When Li5Sc2TaO8 (C2) is calculated with DD-r²SCANH with spin-orbit coupling, the calculated band gap is 6.3 eV.

We ran r²SCAN on SrSn (Cmcm) and found that its calculated band gap is 0.0 eV.

When Ge2TeSe (R3m) is calculated with r²SCAN+D4, the calculated band gap is 0.3 eV.

We ran r²SCAN on Ti2TcB2 (Cmmm) and found that its calculated band gap is 0.0 eV.

We ran HSE06+D3 on ThNI (P4/nmm) and found that its calculated band gap is 3.5 eV.

When LuAlB2O6 (C2/c) is calculated with PBE0, the calculated band gap is 8.8 eV.

When Pb3BeO4 (P6_3) is calculated with HSE, the calculated band gap is 3.4 eV.

We ran r²SCAN+rVV10 on NbO2(ClO2) (Pc) and found that its calculated band gap is 2.4 eV.

We ran HSE on InGa2AsP2 (C2) and found that its calculated band gap is 1.8 eV.

When LiTiRhSn (F-43m) is calculated with HSE, the calculated band gap is 1.6 eV.

When SrPt2B2C (I4/mmm) is calculated with r²SCAN, the calculated band gap is 0.0 eV.

When Ba2HfTe2Se2 (Pnma) is calculated with r²SCAN+rVV10, the calculated band gap is 2.0 eV.

When Ba2AcPaO6 (R-3) is calculated with HSE, the calculated band gap is 5.2 eV.

When Sr3PbS4 (Pmmm) is calculated with HSE, the calculated band gap is 2.8 eV.

When VSbO4 (C2/c) is calculated with HSE, the calculated band gap is 3.2 eV.

When NaMgAs (P6_3mc) is calculated with HSE, the calculated band gap is 1.4 eV.

When ThHf(CN2)N2 (Cmcm) is calculated with HSE, the calculated band gap is 2.7 eV.

When ordered Rb0.5Na0.5TaO3 (C2/m) is calculated with DD-r²SCANH with spin-orbit coupling, the calculated band gap is 6.5 eV.

When AgNO3·H2O (C2) is calculated with r²SCAN, the calculated band gap is 2.3 eV.

We ran HSE on Cs3Au3As2 (R-3m) and found that its calculated band gap is 1.9 eV.

We ran HSE on Cd2OF2 (P-4m2) and found that its calculated band gap is 1.8 eV.

When lucabindiite (KAs4O6Cl) is calculated with HSE, the calculated band gap is 4.7 eV.

We ran r²SCAN on Cu2AuVSe4 (P-42m) and found that its calculated band gap is 0.7 eV.

When HfRuTe (F-43m) is calculated with r²SCAN, the calculated band gap is 0.5 eV.

We ran HSE on ordered MnSe0.5S0.5 (P4/nmm) and found that its calculated band gap is 2.5 eV.

We ran HSE on famatinite Cu3SbS4 (I-42m) and found that its calculated band gap is 0.4 eV. When Cu3SbS4 (I-42m) is measured, the optical gap is 0.9 eV (roughly, at room temperature, by diffuse reflectance, on a polycrystal).

We ran GGA-PBE on YGa (Cmcm) and found that its calculated band gap is 0.0 eV.

When LaAsS (Pnma) is calculated with r²SCAN, the calculated band gap is 0.5 eV.

We ran r²SCAN+rVV10 on LiYSe2 (R-3m) (no spin) and found that its calculated band gap is 1.9 eV.

When BaY2MgO5 (Immm) is calculated with evGW0, the calculated band gap is 5.3 eV.

We ran GGA-PBE on InAsO4 (Cmcm) and found that its calculated band gap is 1.4 eV.

We ran HSE on TlCrS2 (R3m) and found that its calculated band gap is 0.4 eV.